Calculated properties

PtNi3Ge2Si2 (space group Pm), +0.5% uniaxial strain along [010] | SevenNet-0 (machine-learned potential) | atomic volume: 14 Å^3/atom
orthorhombic InBAsSb (space group Pmm2, no. 25), -1% biaxial strain in the (001) plane | PET-MAD-S 1.6 (machine-learned potential) (remark: doubtful: it relaxed to a cell whose proportions differ from the given one's by over 8%) | atomic volume: 22 Å^3/atom
Cu2Sb3Sn (space group Amm2), at 1.5 GPa | DFT-LDA | atomic volume: 21 Å^3/atom
monoclinic InAlO3 (space group Cm, no. 8) | DFT (PBE) | atomic volume: 12 Å^3/atom
Li2AgHF2 (space group P-3m1), -1.5% biaxial strain in the (0001) plane | PBE+D3(BJ) | atomic volume: 10 Å^3/atom
tetragonal La2CH2 (space group I-4m2, no. 119) | DFT (PBEsol) | atomic volume: 25 Å^3/atom
Cd3SeTe2 (space group Cm), Cm order with 44% unlike pairs | PBE+D3 | atomic volume: 33 Å^3/atom
wurtzite AlAs | r²SCAN+D3(BJ) | atomic volume: 23 Å^3/atom; vs expt.: AlAs (F-43m): volume = 22.67 Å³/atom (diffraction)
HfTi5N6 (space group P-1), -1.2% biaxial strain in the (100) plane | MACE-MPA-0 (machine-learned potential) | atomic volume: 10 Å^3/atom
trigonal Zn2SSe (space group P3m1, no. 156), -1.6% biaxial strain in the (0001) plane | DFT (PBEsol) | atomic volume: 20 Å^3/atom
Mg10LiPb (space group P-62m) | DFT (PBE) | atomic volume: 23 Å^3/atom
Y2GeSiO7 (space group Cm) | DFT (PBE) | atomic volume: 14 Å^3/atom
hexagonal GaHfP2F (space group P-6m2, no. 187) | DFT (PBE) | atomic volume: 19 Å^3/atom
rhombohedral Zr5Al2C3 (space group R-3m, no. 166) | DFT (PBEsol) | atomic volume: 16 Å^3/atom
orthorhombic SnSi11 (space group C222, no. 21), +1.5% biaxial strain in the (001) plane | PET-MAD-S 1.6 (machine-learned potential) | atomic volume: 17 Å^3/atom
P-AuBr, -4.5% uniaxial strain along [100] | vdW-DF-cx | atomic volume: 27 Å^3/atom; vs expt.: unstrained AuBr (P42/ncm): volume = 28.02 Å³/atom (diffraction)
Zr2VN (space group P63/mmc) | MACE-MPA-0 (machine-learned potential) | atomic volume: 16 Å^3/atom
rhombohedral Ga5P2As2Sb (space group R3m, no. 160), +3% biaxial strain in the (0001) plane | GFN1-xTB (tight binding) | atomic volume: 25 Å^3/atom
α-CsPbBr3, at 2 GPa | PET-OMat-S (machine-learned potential) | atomic volume: 40 Å^3/atom; vs expt.: CsPbBr3 (Pm-3m) at ambient pressure: volume = 40.45 Å³/atom (diffraction)
tetragonal Sr2ScNbO6 (space group I4/m, no. 87) | r2SCAN meta-GGA | atomic volume: 13 Å^3/atom
trigonal MgZnO2 (space group P3m1, no. 156), -0.5% biaxial strain in the (0001) plane | PET-OMat-S (machine-learned potential) | atomic volume: 12 Å^3/atom
monoclinic GaAl6SbAs6 (space group Cm, no. 8) | GFN1-xTB (tight binding) | atomic volume: 22 Å^3/atom
rhombohedral Pb6SnSe7 (space group R-3, no. 148) | SevenNet-0 (machine-learned potential) | atomic volume: 30 Å^3/atom
trigonal Al2SeS (space group P3m1, no. 156), +1.6% biaxial strain in the (0001) plane | DFT-LDA | atomic volume: 23 Å^3/atom